Mn5Al6 (space group Immm); GGA-PBEsol; calculated energy band gap 0.00 eV
CS14 (space group #166), +3% biaxial strain in the (0001) plane; M06-2X; calculated energy band gap 5.95 eV
Mo4W2Nb3 (space group #164); optB86b-vdW; calculated energy band gap 0.00 eV
C11b NbSi2 (space group I4/mmm), +6.75% shear strain between [100] and [001]; PBEsol+DMFT; calculated energy band gap 0.00 eV; vs experimental value: unstrained NbSi2 (P6222): band gap = 0 eV (a metal, no gap)
Co8W2NbTa (space group #156); DFT-LDA; calculated energy band gap 0.00 eV
LiICl2 (space group #194), at 1 GPa; HSE; calculated energy band gap 1.92 eV
GaAlNi3Ti (space group #25); DFT-LDA; calculated energy band gap 0.00 eV
Fe2CsSb2 (space group #139); r2SCAN+SOC; calculated energy band gap 0.00 eV
Al5Cu2Ru3 (space group #10); v2-sregTM; calculated energy band gap 0.00 eV
FeTeCl7 (space group #1), at 8 GPa; r2SCAN0; calculated energy band gap 3.42 eV
Bi3Ba6N2 (space group #139), +2% uniaxial strain along [110]; r²SCAN; calculated energy band gap 0.00 eV
Al2GaAs3 (space group #156); HSE; calculated energy band gap 1.98 eV
SnIn2MgAs4 (space group #5); CAM-B3LYP; calculated energy band gap 3.06 eV
Y2Ni3ZnGe4 (space group P-4m2), at 16 GPa; HSE; calculated energy band gap 0.00 eV
Ga3InTe2Se2 (space group #8), -3% uniaxial strain along [010]; rev-vdW-DF2; calculated energy band gap 0.16 eV
C14H4Se12 (space group P-1); r2SCAN+D3(BJ)-ATM; calculated energy band gap 0.96 eV
Cd3BeS2Se2 (space group #160), on the lattice of BeZn3S2Se2; TPSSh; calculated energy band gap 2.28 eV
Mg2AgAu3Cd10 (space group Cm); HSE; calculated energy band gap 0.00 eV
MnBeO2 (space group #122); r2SCAN+SOC (remark: not the ground state); calculated energy band gap 1.40 eV
In4AuAg2 (space group #12); HSE; calculated energy band gap 0.00 eV
AlGeSb (space group P-3m1), on the lattice of GaGeSb; r²SCAN; calculated energy band gap 0.00 eV
Fr3RbCu4 (space group Pmmm), on the lattice of Fr3RbAu4; TASK; calculated energy band gap 0.73 eV
Au3AgBi2In2 (space group Cm); HSE; calculated energy band gap 0.00 eV
AgSbH6 (space group P4/mmm), P4/mmm order with 67% unlike pairs; SOGGA; calculated energy band gap 0.00 eV
γ-N; HSE06+D3; calculated energy band gap 9.08 eV; vs experimental value: N2 (Pa-3): optical gap = 8.5 eV (film, 6 K, VUV absorption)
cubic perovskite FeSrO3 (space group #221); SCAN; calculated energy band gap 0.00 eV; vs experimental value: FeSrO3 (Pm-3m): band gap = 0.0 eV (film, ellipsometry)
Ni7Mn (space group #187); HSE; calculated energy band gap 0.00 eV
chalcostibite CuSbS2, -3.6% uniaxial strain along [010]; M06-2X; calculated energy band gap 4.35 eV; vs experimental value: unstrained CuSbS2 (Pnma): band gap = 1.5 eV
HgB2C8N8 (space group #164), at 1.5 GPa; B3PW91; calculated energy band gap 6.57 eV
NaGaTe2 (space group I4/mcm); HSEsol; calculated energy band gap 0.71 eV
C3Se8 (space group #2), at 0.5 GPa; HSE06+D3(BJ); calculated energy band gap 1.73 eV
CuAl2GeO5 (space group #156); rev-vdW-DF2; calculated energy band gap 0.00 eV